| crystal | space group | case | theory | result | observed |
|---|---|---|---|---|---|
| FeGe2 (iron digermanide) | C2/m, monoclinic | - | DFT-PBEsol | lowest optical-branch frequency at the BZ center (negative for an imaginary mode) 113.8 cm^-1 | - |
| Pu4SeS3 | Pm-3m, cubic | +2.4% equibiaxial strain in (001), other strain components zero | DFT-PBEsol | nearest-neighbor distance averaged over all atoms 2.789 Å; d_min(Pu–first shell) 2.789 Å; maximum first-shell Pu–neighbour separation r_max 2.856 Å | - |
| NbWCo10 | P312, trigonal | pressurized to 1.5 GPa | TM | near-Fermi-level density of states (DOS, window half-width ≈ 0.4 eV) 1.191 states/eV per atom; spin polarization around the Fermi energy -43.29 %; largest atomic spin magnetic moment 1.333 μB | - |
| CClN | I4mm, tetragonal | pressurized to 4 GPa | PET-OMAD-S+D3(BJ) (machine-learned potential) | cell volume per atom 17.1 Å³ per atom | CClN (Pmmn) at ambient pressure: volume 21.63 Å³/atom (diffraction) |
| Zr2CoNiBi2 | P-4m2, tetragonal | - | hybrid DFT (HSE06) | theoretical bandgap energy 0.00 eV | - |
| AuSn4 | I41/a, tetragonal | - | PET-MAD-S 1.6 (machine-learned potential) | total-energy difference E − E_Ccce 37.60 meV/atom | - |
| In2AlN3 | P3m1, trigonal | uniaxial strain ε = +1% along [0001] | DFT (r2SCAN) | CBM effective mass 0.11 m_e | - |
| Ga6NPAs4 | Pm, monoclinic | - | DFT-PBEsol | near-Fermi-level density of states (DOS, window half-width ≈ 0.4 eV) 0.039 states/eV per atom | - |
| MgHg4SeTe4 | R3m, rhombohedral | - | DFT-PBEsol | formation energy from the elements -0.28 eV per atom | - |
| KLiTlSb | R3m, rhombohedral | - | PBEsol+D3(BJ) | formation energy from the elements -0.38 eV per atom | - |
| Mg4Ce2PtCu | Amm2, orthorhombic | - | DFT-PBEsol | theoretical bandgap energy 0.00 eV | - |
| Al2S3 (aluminium sulfide) | I41md, tetragonal | - | PET-OMAD-S (machine-learned potential) | G_VRH 21.11 GPa; isotropic Young's modulus in the Voigt–Reuss–Hill (VRH) scheme 51.54 GPa; C11 76.30 GPa; C12 14.07 GPa; C13 12.75 GPa; C33 50.34 GPa | - |
| LaPt3B | P4mm, tetragonal | - | TM | formation energy from the elements -0.83 eV per atom | - |
| GaSn | P-6m2, hexagonal | - | DFT (r2SCAN) | near-Fermi-level density of states (DOS, window half-width ≈ 0.2 eV) 0.468 states/eV per atom | - |
| CaAlSbS | R3m, rhombohedral | - | DFT (LDA) | theoretical bandgap energy 1.32 eV | - |
| zircon-type scandium vanadate | I41/amd, tetragonal | uniaxial strain ε = -1.2% along [001] | DFT-PBEsol | cell volume per atom 11.6 Å³ per atom | unstrained ScVO4 (I41/amd): volume 11.72 Å³/atom (diffraction) |